{"formula": "BCHfZr", "sg": "P4/mmm, tetragonal", "xc": "DFT (LDA)", "elastic Debye temperature [K]": 538.8}
{"formula": "rock-salt TiN", "sg": "Fm-3m", "case": "+1.2% biaxial strain in the (111) plane", "xc": "r2SCAN-L", "calculated band gap [eV]": 0.0, "experimental value": "unstrained TiN (rock-salt (B1), Fm-3m): band gap = 0 eV (a metal, no gap)"}
{"formula": "GeO4Zr", "sg": "I4_1/a, tetragonal", "case": "(100) plane strained biaxially by -1.6%", "xc": "rigid-ion Morse (force field)", "lowest optical phonon at the zone centre (negative if imaginary) [cm⁻¹]": 172.8}
{"formula": "AlGeMn2", "sg": "I4mm, tetragonal", "case": "+2% strain along the [110] axis, no transverse cell relaxation", "xc": "SevenNet-l3i5 (machine-learned potential)", "lowest optical phonon at the zone centre (negative if imaginary) [cm⁻¹]": 71.25}
{"formula": "AlKSe2", "sg": "I4/mcm, tetragonal", "xc": "optB88-vdW", "calculated smallest direct gap [eV]": 2.941}
{"formula": "AlPd2Y", "sg": "P6_3/mmc, hexagonal", "xc": "optB86b-vdW", "calculated band gap [eV]": 0.0}
{"formula": "Zr2Ni2Sn", "sg": "Cmmm", "xc": "r2SCAN-L", "energy of formation [eV/atom]": -0.5}
{"formula": "ordered Mg0.2Cd0.4Zn0.4Se", "sg": "I-4m2, tetragonal", "xc": "DFT (PBEsol)", "elastic constant C13 [GPa]": 48.02, "elastic constant C33 [GPa]": 72.99, "elastic constant C44 [GPa]": 26.05, "Poisson's ratio (Hill average)": 0.346, "longitudinal speed of sound in a polycrystal [km/s]": 3.995, "transverse speed of sound in a polycrystal [km/s]": 1.940}
{"formula": "Rh2PtNiAl4", "sg": "R-3m", "xc": "HSEsol", "lowest optical phonon at the zone centre (negative if imaginary) [cm⁻¹]": 93.65}
{"formula": "Ga3TiV2", "sg": "Cmmm, orthorhombic", "xc": "DFT (PBEsol)", "bulk modulus [GPa]": 151}
{"formula": "N2O8SnSr", "sg": "C2/m, monoclinic", "xc": "DFT (PBEsol)", "lowest optical phonon at the zone centre (negative if imaginary) [cm⁻¹]": -116.4, "mean electronic relative permittivity": 3.487, "long-wavelength refractive index (mean over directions)": 1.867}
{"formula": "Pb2Y", "sg": "Cmcm, orthorhombic", "case": "(100) plane strained biaxially by +1.5%", "xc": "DFT (LDA)", "energy relative to the unstrained cell [meV/atom]": 3.690, "mean in-plane stress, positive in tension [GPa]": 1.494}
{"formula": "CS2Y4", "sg": "Cmmm, orthorhombic", "xc": "hybrid DFT (HSE06)", "calculated band gap [eV]": 0.0}
{"formula": "Al3P2Sb", "sg": "I-4m2, tetragonal", "case": "under uniaxial strain of -1% in the [001] direction", "xc": "GW (G₀W₀@r2SCAN)", "calculated smallest direct gap [eV]": 2.001}
{"formula": "Ti2WNi", "sg": "Fm-3m", "xc": "DFT (PBEsol)", "phonon-limited resistivity at 300 K [μΩ cm]": 13}
{"formula": "ZrNiSi", "sg": "P63mc", "xc": "DFT (PBEsol)", "resistivity times mean free path, ρλ (in the basal plane) [10⁻¹⁶ Ω m²]": 39.56, "resistivity times mean free path, ρλ (along c) [10⁻¹⁶ Ω m²]": 46.84, "Poisson's ratio (Hill average)": 0.256, "longitudinal speed of sound in a polycrystal [km/s]": 6.725, "transverse speed of sound in a polycrystal [km/s]": 3.849, "elastic Debye temperature [K]": 517.2}
{"formula": "Sc2SeS2", "sg": "Pm", "xc": "DFT (PBEsol)", "mean electron mass [m_e]": 0.69}
{"formula": "WMo2S5Se", "sg": "P3m1", "xc": "DFT (r2SCAN)", "remark": "doubtful: it includes the strain energy of another functional's geometry", "energy of formation [eV/atom]": -0.9}
{"formula": "GaGeY2", "sg": "Amm2, orthorhombic", "xc": "hybrid DFT (HSE06)", "remark": "doubtful: it includes the strain energy of another functional's geometry", "energy of formation [eV/atom]": -0.9}
{"formula": "LaS3Sc2", "sg": "P-3m1, trigonal", "xc": "DFT (PBEsol)", "elastic constant C33 [GPa]": 148.6, "elastic constant C44 [GPa]": 85.69, "Drude plasma energy (mean over directions) [eV]": 5.431, "Drude plasma energy (in the basal plane) [eV]": 5.276, "Drude plasma energy (along c) [eV]": 5.727, "resistivity times mean free path, ρλ (mean over directions) [10⁻¹⁶ Ω m²]": 11.85}
{"formula": "full-Heusler HfInPd2", "xc": "hybrid DFT (HSE06)", "elastic constant C44 [GPa]": 72.15, "Poisson's ratio (Hill average)": 0.370}
{"formula": "B2BaCdO6Sr", "sg": "Cm, monoclinic", "xc": "HISS", "remark": "doubtful", "hole mass (harmonic mean over directions) [m_e]": 1.318}
{"formula": "AgAl", "sg": "P2_13, cubic", "xc": "DFT (PBEsol)", "calculated band gap [eV]": 0.0}
{"formula": "HfO2", "sg": "P4_2/nmc, tetragonal", "case": "(001) plane strained biaxially by -2.4%", "xc": "DFT (r2SCAN)", "remark": "without LO-TO splitting", "top optical phonon [cm-1]": 740, "experimental value": "unstrained HfO2 (P21/c): highest zone-centre phonon = 773 cm⁻¹ (Raman scattering)"}
{"formula": "hcp Ni", "sg": "P6_3/mmc, hexagonal", "xc": "CHGNet 0.3.0 (machine-learned potential)", "remark": "without LO-TO splitting", "top optical phonon [cm-1]": 290}
{"formula": "1T-Se2Sn", "sg": "P-3m1, trigonal", "case": "under uniaxial strain of +1.5% in the [11-20] direction", "xc": "PET-OMat-S+D3(BJ) (machine-learned potential)", "lowest optical phonon at the zone centre (negative if imaginary) [cm⁻¹]": 124.5, "mean lattice thermal conductivity at 300 K [W/(m K)]": 5.062, "lattice thermal conductivity across the c axis at 300 K [W/(m K)]": 7.002, "lattice thermal conductivity along the c axis at 300 K [W/(m K)]": 1.181, "mean lattice thermal conductivity at 300 K with a single isotope of each element [W/(m K)]": 5.149, "experimental value": "unstrained Se2Sn (P-3m1): thermal conductivity = 0.9 W/(m K) (single crystal, along c, 300 K, laser flash), thermal conductivity = 6.9 W/(m K) (single crystal, in the basal plane, 300 K, laser flash)"}
{"formula": "O3ZnZr", "sg": "Pnma, orthorhombic", "xc": "r2SCAN-L", "remark": "doubtful: it includes the strain energy of another functional's geometry", "energy of formation [eV/atom]": -2.7}
{"formula": "HfN2NbZr", "sg": "R3m, rhombohedral", "xc": "DFT (PBEsol)", "bulk modulus [GPa]": 239}
{"formula": "Ta6C5", "sg": "C2/m", "case": "+2% biaxial strain in the (001) plane", "xc": "r2SCAN+SOC", "volume [Å³/atom]": 12}
{"formula": "HfO6SnZn2", "sg": "R3, rhombohedral", "xc": "r2SCAN+rVV10", "energy of formation [eV/atom]": -2.3}
{"formula": "Al4AsGaInN5", "sg": "Cm, monoclinic", "xc": "hybrid DFT (HSE06)", "density of states within about 0.4 eV of the Fermi level [states/eV per atom]": 0.026, "energy of mixing from Ga2Al4N5As and In2Al4N5As in the Cm structure [meV/atom]": -12.54}
{"formula": "CdS2SeZn2", "sg": "C222, orthorhombic", "case": "(001) plane strained biaxially by +1%", "xc": "hybrid DFT (HSE06)", "volume [Å³/atom]": 21}